Calculated properties

lithium magnesium phosphate (Pnma) was studied in DFT-HSE06, where its electronic permittivity equals 2.53.
C1b MnNiSb was studied in vdW-DF-cx, where its longitudinal speed of sound equals 4.98 km/s, its transverse speed of sound equals 2.60 km/s and its Debye temperature equals 340 K. Experimentally, it has a Debye temperature of 312 K (bulk value, inelastic neutron scattering).
Within DFT-PBE, Pd₂HfIn (Fm-3m) is found to have a lattice constant a of 6.600 Å. In the lab, it shows a = 6.53 Å (L2_1 Heusler, polycrystal, powder XRD).
Within DFT-PBE, xenotime thulium phosphate is found to have a lattice constant a of 6.887 Å and a lattice constant c of 5.990 Å. In the lab, it shows a = 6.822, c = 5.98 Å (zircon, powder XRD).
Within PBE+D3, tetragonal silver indium selenide is found to have a lattice constant a of 6.113 Å and a lattice constant c of 11.879 Å. In the lab, it shows a = 6.102, c = 11.69 Å (chalcopyrite, 298 K).
Within vdW-DF3-opt2, Gd₅Si₃ (P6₃/mcm) is found to have a spin moment of Gd of 7.11 μB.
Within r2SCAN+rVV10, Rh₂Si (Pnma) is found to have a net moment of 0.00 μB/atom.
Within AM05, ScRh3 (Pm-3m) is found to have a lattice constant a of 3.866 Å. Experimentally, ScRh3 (Pm-3m) has a = 3.898 Å (ordered Cu3Au type).
orthorhombic yttrium orthoferrite was studied in vdW-DF3-opt2 (remark: without LO-TO splitting), where its top optical phonon equals 557 cm-1.
Within LAK, Fe₂BP₃O₁₂ (P6₃/m) is found to have a volume of 11.6 Å³/atom. As measured, it has a volume of 11.52 Å³/atom (293 K, diffraction).
Within r2SCAN+U, orthoferrosilite (ferrous metasilicate) is found to have a lattice constant a of 5.258 Å, a lattice constant b of 18.475 Å and a lattice constant c of 9.092 Å. Experimentally, it has a = 5.237, b = 18.418, c = 9.078 Å (297 K, diffraction, on the paper's own axes).
PbCl2-type barium bromide (lattice parameters and atomic positions from r2SCAN+rVV10) was studied in HSE06 with spin-orbit coupling, where its calculated least direct gap equals 5.16 eV.